First-principles data

According to PBE+D3(BJ), the zinc tin oxide ZnSnO2 (Pmm2) has a D_calc of 5.483 g/cm³, an average nearest-neighbor distance of 2.067 Å, a unit-cell parameter a of 5.499 Å, a unit-cell parameter b of 5.521 Å, a unit-cell edge length c of 8.621 Å and an average of the 4 shortest interatomic distances from the Zn site of 2.014 Å. At the DFT (PBEsol) level, ScGaSb2 (P3m1) shows a D_calc of 4.707 g/cm³, an average nearest-neighbor distance of 2.714 Å, a unit-cell parameter a of 4.391 Å, a unit-cell edge length c of 15.13 Å and an average of the 4 shortest interatomic distances from the Sb site of 2.743 Å. At the r2SCAN meta-GGA level, KAlHf2O6 (P4/mmm) shows a D_calc of 6.593 g/cm³, an average nearest-neighbor distance of 2.151 Å, a unit-cell parameter a of 4.035 Å, a unit-cell edge length c of 8.031 Å and an average of the 20 shortest interatomic distances from the K site of 3.241 Å. At the DFT (PBE) level, the iridium nickel silicide IrNi3Si8 (R-3m) shows a D_calc of 5.859 g/cm³, an average nearest-neighbor distance of 2.364 Å, a unit-cell parameter a of 3.905 Å, a unit-cell edge length c of 38.17 Å and an average of the 8 shortest interatomic distances from the Ir site of 2.444 Å. At the DFT (PBEsol) level, intermetallic WNb (Pm-3m) shows a D_calc of 13.98 g/cm³, an average nearest-neighbor distance of 2.774 Å, a unit-cell parameter a of 3.203 Å and an average of the 8 shortest interatomic distances from the Nb site of 2.774 Å. According to DFT (PBEsol), the yttrium lutetium oxide YLuO3 (P3m1) has a D_calc of 8.147 g/cm³, an average nearest-neighbor distance of 2.223 Å, a unit-cell parameter a of 3.583 Å, a unit-cell edge length c of 5.717 Å and an average of the 4 shortest interatomic distances from the Y site of 2.220 Å. According to DFT (PBEsol), the iron antimonide FeSb2 (Pnnm) has a D_calc of 8.588 g/cm³, an average nearest-neighbor distance of 2.525 Å, a unit-cell parameter a of 5.775 Å, a unit-cell parameter b of 6.428 Å, a unit-cell edge length c of 3.118 Å and an average of the 6 shortest interatomic distances from the Fe site of 2.541 Å. Measurements on it find a density of 8.27 g/cm³ (marcasite, from X-ray cell) and a = 5.833, b = 6.538, c = 3.197 Å (diffraction, on the paper's own axes). According to r2SCAN meta-GGA, the potassium titanium hafnium oxide KTiHf2O6 (Amm2) has a D_calc of 6.585 g/cm³, an average nearest-neighbor distance of 2.052 Å, a unit-cell parameter a of 8.166 Å, a unit-cell parameter b of 5.649 Å, a unit-cell edge length c of 5.903 Å and an average of the 11 shortest interatomic distances from the Ti site of 2.685 Å.